Calculated properties

formula	symmetry	system	theory	remark	result	experimental value
Ti₃VCN	No. 44	(100) slab, 4.1-Å-thick slab	PBE	-	surface energy 1.99 J/m²	-
TaNbC	No. 157	-	PBE	-	density of states within about 0.4 eV of the Fermi level 0.429 states/eV per atom	-
TaWN2	Pmm2	O substituting for N (site 2 of 6), 8.33% O	PW91	-	density of states within about 0.4 eV of the Fermi level 0.414 states/eV per atom	-
mercuric telluride	No. 216	(110) slab, 6.9-Å-thick slab	PBEsol	-	calculated smallest direct gap 0.787 eV	bulk HgTe (F-43m): band gap 0.0 eV (300 K)
hexagonal chromium disilicide	-	(0001) slab, 10.5-Å-thick slab	r²SCAN	-	work function 4.21 eV	CrSi2 (C40, P6222): work function 3.9 eV
21R-carborundum	No. 160	nitrogen dopant on a carbon site (NC) (site 6 of 7), with 14.3% nitrogen	PBEsol	-	calculated widest gap near the Fermi level 0.783 eV; calculated gap between filled and empty levels 0.000 eV	undoped SiC (21R, R3m): band gap 2.86 eV (4.2 K, indirect, exciton gap (exciton binding energy not added))
normal spinel Mg2SnO4	Fd-3m	-	rigid-ion Morse (force field)	-	volume 11.6 Å³ per atom	-
LiCrRu₂	No. 225	-	PBE	-	lattice constant a 5.826 Å	-
PbO-type iron monotelluride	-	ultrathin sheet, 3-layer	PBE+D3(BJ)	-	density of states within about 0.2 eV of the Fermi level 0.585 states/eV per atom; spin polarisation near the Fermi level 12.84 %; largest spin moment on one atom 2.097 μB	-
chalcopyrite ZnGeP2	I-42d	-	LDA	-	volume 19.2 Å³ per atom	volume 20.05 Å³/atom (diffraction)
yttrium orthoniobate	No. 4	-	vdW-DF-C09	-	electron effective mass 1.44 electron masses	-
SnPt₂Se₆	No. 148	neutral platinum antisite on the selenium site (PtSe), periodic cell with 36 atoms	r²SCAN	-	density of states within about 0.4 eV of the Fermi level 0.151 states/eV per atom	-
InAlO₃	No. 160	-	LDA	-	calculated band gap 2.10 eV	-
RuNiSi4	P4/mmm	(101) surface, 12.7 Å film	MACE-MPA-0 (machine-learned potential)	-	surface energy 1.05 J/m²	-
Zr₂TaC₂N	No. 139	(001) slab, 6.8-Å-thick slab	PBEsol	-	density of states within about 0.2 eV of the Fermi level 0.288 states/eV per atom	-
α-Bi₂Pd	No. 12	-	r²SCAN	doubtful: it includes the strain energy of another functional's geometry	formation energy -0.19 eV per atom	-
WTeSe	C2/m	sheet, 2 layers	PBE+D3(BJ)	doubtful	hole mass (harmonic mean over directions) 0.459 m_e	-
LaScAlGaO₆	No. 146	-	PBEsol	-	formation energy -3.01 eV per atom	-
Al₂Ga₄Se₃S₃	-	ultrathin sheet	LDA	doubtful	hole mass (harmonic mean over directions) 3.261 m_e	-
ordered Cs₂Sn₀.₅Ge₀.₅I₅.₅Cl₀.₅	No. 8	-	LDA	doubtful: it includes the strain energy of another functional's geometry	energy of mixing from Cs4SnGeCl12 and Cs4SnGeI12 in the R-3m structure 7.607 meV/atom	-
ordered Ba₀.₅Sr₀.₅ZrO₃	No. 25	-	PBEsol	-	mean electronic relative permittivity 4.772; long-wavelength refractive index (mean over directions) 2.184	-
rutile titania	-	(001) slab, 8.9-Å-thick slab	HSEsol	-	calculated smallest direct gap 3.993 eV	bulk TiO2 (rutile, P42/mnm): smallest direct gap 3.2 eV
Pb₃CdS₄	No. 166	indium dopant on a cadmium site (InCd), 1 of 4 replaced	PBE	-	lattice constant a 4.163 Å; lattice constant c 40.84 Å; mean distance from the doped site to its 6 nearest neighbours 2.849 Å; change in volume per atom 0.591 %	-
AuCd	P-6m2	(11-20) surface, 10.6 Å film	PBE+D3	-	work function 4.26 eV	-